Calculated properties

| Compound | Space group | Case | Method | Remark | Result | measured |
|---|---|---|---|---|---|---|
| SnMn3 | - | slab model of the (0001) surface, about 8 Å thick, with Fe for the outermost Mn | PBE | - | net magnetization 1.36 μB/atom | - |
| ordered GaP0.5Sb0.5 | #160 | - | PBEsol | - | lattice parameter along the a axis 4.091 Å; c-axis lattice parameter 40.09 Å | - |
| ordered Cd0.5Zn0.5Al1.5Ga0.5O4 | #2 | - | MACE-MPA-0 (machine-learned potential) | - | ΔHf -2.32 eV per atom | - |
| PtSeTe | P3m1 | - | rVV10 | - | DOS within ~0.4 eV of EF 0.329 states/eV per atom | - |
| CuAu-ordered Ga2AsP | P-4m2 | - | PBE | - | highest zone-center phonon frequency of the computed cell 331.8 cm^-1; formation energy referenced to the F-43m phases of GaP and GaAs 9.408 meV/atom | - |
| In6Se5S | - | freestanding sheet | LAK | doubtful | E_vac − E_VBM 6.42 eV | - |
| AlBr3 | C2/m | - | PBE+D3(BJ) | - | average interlayer spacing 6.243 Å | - |
| MoW2GeSi5 | #8 | neutral molybdenum-on-tungsten antisite defect (next to 3 Ge and 7 Si), 27-atom cell, from the pure elements | AM05 | doubtful: it includes the strain energy of another functional's geometry | E_f -0.52 eV | - |
| RuCoAl2 | Fm-3m | - | PBEsol | - | lattice parameter along the a axis 5.814 Å | - |
| ordered AlSe0.5S0.5 | #160 | freestanding sheet, 2 layers | MS2 | - | CBM depth below vacuum 4.05 eV | - |
| YAlO3 | R-3c | - | LDA | doubtful: it includes the strain energy of another functional's geometry | ΔHf -3.84 eV per atom | YAlO3 (perovskite, Pnma): formation enthalpy = -1813.4 kJ/mol (298 K) |
| In2GaAlAs4 | R3m | neutral Al-on-As antisite (next to 1 Ga and 3 In), 32-atom cell, from the pure elements | r2SCAN | doubtful: it includes the strain energy of another functional's geometry | E_f 2.41 eV | - |
| ordered Hf0.75Zr0.25SnS2Se2 | - | freestanding sheet | PBE | - | ΔE_mix vs. isostructural 2D HfSnS2Se2 and 2D ZrSnS2Se2 -0.018 meV/atom | - |
| Mo2SSe2Te | P21/m | sheet, 1 layer | r2SCAN | doubtful: it includes the strain energy of another functional's geometry | ΔHf -0.67 eV per atom | - |
| MoO3 | #129 | - | PBE | - | theoretical energy gap 0.00 eV | MoO3 (orthorhombic alpha-MoO3, Pnma): band gap = 3.2 eV |
| Ni2PtRuZr2Si4 | #21 | - | MACE-MPA-0 (machine-learned potential) | - | arithmetic mean of the Voigt and Reuss shear moduli 76.84 GPa; Young's modulus (Voigt–Reuss–Hill average) 202.3 GPa; highest zone-center phonon frequency of the computed cell 460.6 cm^-1; formation energy referenced to the I-4m2 phases of ZrRuNiSi2 and ZrPtNiSi2 1.507 meV/atom | - |